First-principles data

Crystal  Space group  Case  Functional  Result  measured
tetragonal Rb₄OCl₂  I4/mmm  -  r2SCAN  E_f -1.70 eV atom⁻¹  -
tetragonal CaCoSi  P4/nmm  -  r2SCAN  E_f -0.48 eV atom⁻¹  -
monoclinic Na₂NiFeO₄  Pc  pH: 14  a Pourbaix diagram (r²SCAN+U, with tabulated energies of ions and oxides)  Gibbs free energy relative to the stable Pourbaix phases at 1.23 V and pH 14 0.19 eV atom⁻¹; fraction of atoms, not counting oxygen and hydrogen, that pass into solution or the gas phase at pH 14 and a potential of 1.23 V 62 %; Pilling–Bedworth ratio for the O-containing solids formed at pH 14 and 1.23 V 0.4  -
Mn3Te2Se4  P3m1  -  r²SCAN+rVV10  maximum local magnetic moment 3.47 μ_B; saturation magnetisation μ_0M_s 0.53 T; spin polarization ratio at the Fermi energy (absolute value) 67 %; ferromagnetic stabilization energy relative to the lowest competing magnetic order 13 meV per magnetic atom  -
monoclinic Cs₂At₅Cl  P2₁/m  -  r²SCAN+rVV10  atomic volume 46.2 Å3/atom  -
tetragonal BaTiO₂F  P4/mmm  -  PBE  maximum local magnetic moment 0.64 μ_B; saturation magnetisation μ_0M_s 0.00 T; spin polarization ratio at the Fermi energy (absolute value) 0.0 %; ferromagnetic stabilization energy relative to the lowest competing magnetic order -27 meV per magnetic atom  -
orthorhombic NaV₄O₁₀  Pna2₁  -  r²SCAN+U  atomic volume 10.7 Å3/atom  -
monoclinic AgAuBr₄  P2₁/c  -  HSE06  theoretical minimum direct band gap 1.25 eV  -
monoclinic LaH₂S₂I  P2₁/m  -  r2SCAN  net magnetic moment μ 0.00 μ_B/atom  -
orthorhombic Mn₄FeIr  Cmmm  double counting: fixed, kelvin: 600  PBEsol+DMFT at 600 K with a fixed double counting, paramagnetic  PM-state E_gap (DMFT) 0.0 eV; largest dynamically screened local magnetic moment along a single axis in the paramagnetic phase (DMFT) 3.2 μ_B; maximum DMFT instantaneous local moment √⟨m_z²⟩ 3.49 μ_B  -
monoclinic thallium trichloride  C2/c  -  r2SCAN  E_f -0.84 eV atom⁻¹  TlCl3 (YCl3 type, C2/m): formation enthalpy -315 kJ/mol, or -0.816 eV/atom
antiperovskite Rb3AuO  Pm-3m  -  r²SCAN+rVV10  density 4.82 g/cm³; energy relative to competing phases 35 meV per atom; cohesive energy 2.57 eV atom⁻¹  -